Simulation summary

Within DFT-PBE, cubic AlRu2W in Fm-3m, No. 225 is found to have a density of states within about 0.2 eV of the Fermi level of 1.040 states/eV per atom and a mean Fermi velocity of 2.434 10⁵ m/s. Within DFT-r2SCAN, AlCTi2 MAX phase (-2% equibiaxial strain in (0001)) is found to have a density of states within about 0.2 eV of the Fermi level of 0.346 states/eV per atom, an energy relative to the unstrained cell of 13.18 meV/atom and a mean in-plane stress, positive in tension of -7.801 GPa. Within DFT-PBE, tetragonal Ru2TaTi in P4/mmm, No. 123 is found to have a density of states within about 0.2 eV of the Fermi level of 0.883 states/eV per atom and a mean Fermi velocity of 3.259 10⁵ m/s. rock-salt niobium carbide was studied in DFT-r2SCAN, where its density of states within about 0.2 eV of the Fermi level equals 0.354 states/eV per atom, its mean Fermi velocity equals 8.443 10⁵ m/s, its Drude plasma energy (mean over directions) equals 7.666 eV and its resistivity times mean free path, ρλ (mean over directions) equals 7.159 10⁻¹⁶ Ω m². NbIrCo2 in P4/mmm was studied in DFT-PBE, where its density of states within about 0.2 eV of the Fermi level equals 0.809 states/eV per atom and its mean Fermi velocity equals 3.185 10⁵ m/s. Within DFT-PBEsol, Ba in Im-3m (at 4.5 GPa) (remark: doubtful) is found to have a density of states within about 0.2 eV of the Fermi level of 1.096 states/eV per atom. Experiment gives unstrained Nb (Im-3m) a plasma energy of 7.21 eV (from infrared Drude fit, optical), a plasma energy of 7.91 eV (from infrared Drude fit, optical) and a product of resistivity and mean free path of 3.72 10⁻¹⁶ Ω m² (the material constant of Mayadas et al.). Nb (niobium) (+1.5% equibiaxial strain in (001)) was studied in DFT-PBE, where its density of states within about 0.2 eV of the Fermi level equals 1.517 states/eV per atom, its mean Fermi velocity equals 5.519 10⁵ m/s, its Drude plasma energy (mean over directions) equals 9.232 eV, its Drude plasma energy (in the basal plane) equals 9.130 eV, its Drude plasma energy (along c) equals 9.433 eV and its resistivity times mean free path, ρλ (mean over directions) equals 3.882 10⁻¹⁶ Ω m². Within AM05, hexagonal MoP (molybdenum phosphide) in P-6m2, No. 187 (at a pressure of 6 GPa) is found to have a density of states within about 0.2 eV of the Fermi level of 0.360 states/eV per atom, a mean Fermi velocity of 6.633 10⁵ m/s, a Drude plasma energy (mean over directions) of 5.749 eV, a Drude plasma energy (in the basal plane) of 5.434 eV, a Drude plasma energy (along c) of 6.333 eV and a resistivity times mean free path, ρλ (mean over directions) of 10.81 10⁻¹⁶ Ω m². B2 ScAg in Pm-3m (at 7.5 GPa) was studied in DFT-PBEsol, where its density of states within about 0.2 eV of the Fermi level equals 0.812 states/eV per atom, its mean Fermi velocity equals 4.563 10⁵ m/s, its Drude plasma energy (mean over directions) equals 5.256 eV and its resistivity times mean free path, ρλ (mean over directions) equals 9.391 10⁻¹⁶ Ω m². Within optB88-vdW, TiMoCu2 in P4mm is found to have a density of states within about 0.2 eV of the Fermi level of 1.071 states/eV per atom and a mean Fermi velocity of 2.179 10⁵ m/s. Within LDA (VWN), AlB2-type YB2 in P6/mmm (-1.2% biaxial strain in the (0001) plane) is found to have a density of states within about 0.2 eV of the Fermi level of 0.341 states/eV per atom and a mean Fermi velocity of 5.967 10⁵ m/s. trigonal AlCu in P3m1, No. 156 was studied in DFT-r2SCAN, where its density of states within about 0.2 eV of the Fermi level equals 0.278 states/eV per atom, its Drude plasma energy (mean over directions) equals 6.826 eV, its Drude plasma energy (in the basal plane) equals 6.824 eV, its Drude plasma energy (along c) equals 6.830 eV, its resistivity times mean free path, ρλ (mean over directions) equals 10.70 10⁻¹⁶ Ω m² and its resistivity times mean free path, ρλ (in the basal plane) equals 10.75 10⁻¹⁶ Ω m². Within AM05, CuZnO2 in I-42d (remark: doubtful: the smearing may have much effect on the result) is found to have a density of states within about 0.2 eV of the Fermi level of 0.928 states/eV per atom, a spin polarisation near the Fermi level of -3.81 % and a largest spin moment on one atom of 0.094 μB. Within DFT-PBE, CSi2 in P3m1 is found to have a density of states within about 0.2 eV of the Fermi level of 0.181 states/eV per atom. beta-molybdenum monoboride in Cmcm, No. 63 was studied in DFT-r2SCAN, where its density of states within about 0.2 eV of the Fermi level equals 0.423 states/eV per atom, its mean Fermi velocity equals 6.083 10⁵ m/s, its Drude plasma energy (mean over directions) equals 6.889 eV and its resistivity times mean free path, ρλ (mean over directions) equals 7.237 10⁻¹⁶ Ω m². Within DFT (LDA), rock-salt lanthanum phosphide in Fm-3m, No. 225 is found to have a density of states within about 0.2 eV of the Fermi level of 0.120 states/eV per atom.